cubic uranium nitride (Fm-3m) / B3LYP / volume 15.7 Å³ per atom; vs measured: volume = 14.62 Å³/atom (diffraction)
orthorhombic chromium(II) orthosilicate (Fddd) / LAK / volume 11.2 Å³ per atom; vs measured: volume = 10.89 Å³/atom (diffraction)
monoclinic osmium digermanide (C2/m) / BLYP / volume 17.1 Å³ per atom
orthorhombic zinc selenite (Pbca) / PET-MAD (a learned potential that was trained on r2SCAN), at its own relaxed structure and not DFT's / volume 13.5 Å³ per atom; vs measured: volume = 13.40 Å³/atom (diffraction)
skutterudite rhodium triantimonide / AM05 / volume 24.7 Å³ per atom; vs measured: volume = 24.59 Å³/atom (diffraction)
B1 sodium bromide / BLYP / volume 28.7 Å³ per atom; vs measured: volume = 26.64 Å³/atom (diffraction)
monoclinic BaIn2O4 (P2_1/c) / r2SCAN+rVV10 / volume 14.6 Å³ per atom; vs measured: volume = 14.68 Å³/atom (diffraction)
monoclinic zinc phosphorus trisulfide (C2/m) / PBEsol / volume 20.1 Å³ per atom
Sr2SnS3F2 (Pnma) / BEEF-vdW / volume 22.1 Å³ per atom; vs measured: volume = 20.79 Å³/atom (diffraction)
CaC2-type lutetium dicarbide (I4/mmm) / LAK / volume 13.1 Å³ per atom
rhombohedral sodium lutetium sulfide (R-3m) / revPBE+D3 / volume 20.7 Å³ per atom; vs measured: volume = 21.49 Å³/atom (293 K, diffraction)
Sr(OH)2 (Pnma) / PET-OMATPES (a learned potential that was trained on r2SCAN), at its own relaxed structure and not DFT's / volume 11.6 Å³ per atom